Computed values

In the lab, H3 O4 P1 (P212121) at ambient pressure shows a volume of 8.81 Å³/atom (295 K, diffraction). According to SevenNet-0+D3(BJ) (machine-learned potential), H3 O4 P1 in Cm (at a pressure of 4 GPa) has a volume of 7.8 Å³ per atom. According to PBEsol, La1 Na1 O6 Ti2 in P4/mmm (ε_biax = +1% in the (100) plane) has a volume of 11.7 Å³ per atom. Measurements on InSb (F-43m) find a volume of 33.85 Å³/atom (diffraction). At the SOGGA level, InSb in P42/mnm shows a volume of 36.3 Å³ per atom. According to LDA, S1 Se1 Si1 in P21/c (under uniaxial strain of +1% in the [001] direction) has a volume of 23.3 Å³ per atom. According to PBEsol, As2 Cd1 Cu1 Lu1 in P3m1 has a volume of 21.1 Å³ per atom. At the PBEsol level, ordered GdNi4Si0.5Ge0.5 in Immm shows a volume of 13.4 Å³ per atom. According to SevenNet-0 (machine-learned potential), Y3InS6 in Cmc21 (-1.5% uniaxial strain along [100]) has a volume of 23.8 Å³ per atom. According to PBEsol, Cu3 Ga1 S6 in Cmmm (remark: doubtful) has a volume of 17.3 Å³ per atom. According to PBEsol, VWZn in P3m1 has a volume of 14.1 Å³ per atom. At the HSE12 level, Au4 Ga1 Mn1 in Cmmm shows a volume of 17.0 Å³ per atom. According to HISS, ordered PbSnSe0.5S1.5 in Cmmm has a volume of 26.0 Å³ per atom. At the PET-OMat-S (machine-learned potential) level, Co3 Mn1 in P-6m2 shows a volume of 10.7 Å³ per atom.